Computed values

At the optB88-vdW level, AuIn2 [No. 140] shows a computed band gap of 0.00 eV. Experiment gives AuIn2 (Fm-3m) a band gap of 0 eV (a metal, no gap).
According to vdW-DF3-opt1, Zn4HfGeO8 [No. 12] has a computed band gap of 1.45 eV.
At the HSE06 level, CdSnSb2 [No. 25] shows a computed band gap of 0.00 eV.
According to GLLB-SC, Pb2HgTe2Cl2 [No. 12] has a computed band gap of 2.09 eV.
At the evGW0@r2SCAN level, MgGaF5 [No. 15] ((100) in-plane biaxial strain of -1.2%) shows a computed band gap of 10.66 eV.
According to LDA, CrFe3Te4 [No. 215] ((001) in-plane biaxial strain of -2%) has a computed band gap of 0.00 eV.
At the AM05 level, Ni4S [I-42m] (on the lattice of Pd4S) shows a computed band gap of 0.00 eV.
At the TASK level, V2GaC MAX phase ((0001) in-plane biaxial strain of +1%) shows a computed band gap of 0.00 eV.
At the vdW-DF2 level, Sr3Pb2O7 [No. 139] shows a computed band gap of 0.49 eV.
At the HSE03 level, HfSnPtSe6 [No. 156] shows a computed band gap of 0.49 eV.
At the GGA-PBEsol level, Pd4Al [No. 87] (with the lattice vectors of Ni4Al) shows a computed band gap of 0.00 eV.
According to rev-vdW-DF2, MgNSe3 [No. 148] has a computed band gap of 0.00 eV.
According to HSE06, triclinic magnesium pyrovanadate has a computed band gap of 4.57 eV.
At the evGW0@r2SCAN level, KPH [P1] (+3% uniaxial strain along [100]) shows a computed band gap of 4.11 eV.
At the LDA level, RhBiSe [P213] shows a computed band gap of 0.30 eV.
At the HLE16 level, C26H16Te2 [No. 13] shows a computed band gap of 2.32 eV.
At the sX-LDA level, ordered Ba0.5Sr0.5O2 [No. 12] (at a pressure of 8 GPa) shows a computed band gap of 4.03 eV.
According to HSE06, M-type LuTaO4 [C2/c] has a computed band gap of 5.67 eV.
At the HSE06 level, PdNi3S4 [No. 215] shows a computed band gap of 0.00 eV.
At the revTPSS level, NaLaZr2O6 [R3] (-2.25% uniaxial strain along [1-100]) shows a computed band gap of 4.04 eV.
At the HSE06 level, anhydrous copper nitroprusside (FeCuC5N6O) ((110) in-plane biaxial strain of +0.8%) shows a computed band gap of 3.91 eV.
At the r²SCAN level, InRuGa [No. 63] shows a computed band gap of 0.00 eV.
According to LDA, Mg3IrO6 [No. 148] has a computed band gap of 0.00 eV.
At the HSE06 level, ordered In0.25Al0.75As [No. 47] shows a computed band gap of 0.00 eV.
According to GGA-PBEsol, MnGaGe [No. 129] ((001) in-plane biaxial strain of +1%) has a computed band gap of 0.00 eV.
At the HSE06 level, ordered Sn0.75Ge0.25O2 [No. 71] ((001) in-plane biaxial strain of -0.8%) shows a computed band gap of 3.17 eV.
According to BEEF-vdW, Ag2CuPO4 [No. 1] (ε_[001] = +0.8%, uniaxial) has a computed band gap of 0.56 eV.
According to HSE06, La2Y3LuO9 [No. 156] ((10-10) in-plane biaxial strain of -0.8%) has a computed band gap of 5.52 eV.
At the optPBE-vdW level, Ru2NiAl [No. 225] shows a computed band gap of 0.00 eV.
At the HISS level, wurtzite zinc monoselenide (ε = -2.25% along [1-100], all other strain components zero) shows a computed band gap of 2.93 eV. Measurements on unstrained ZnSe (wurtzite, P63mc) find a band gap of 2.83 eV.
According to LDA, BaSiCl6 [Fm-3m] has a computed band gap of 2.71 eV.
At the r2SCAN+SOC level, MnCo3 [No. 187] shows a computed band gap of 0.00 eV.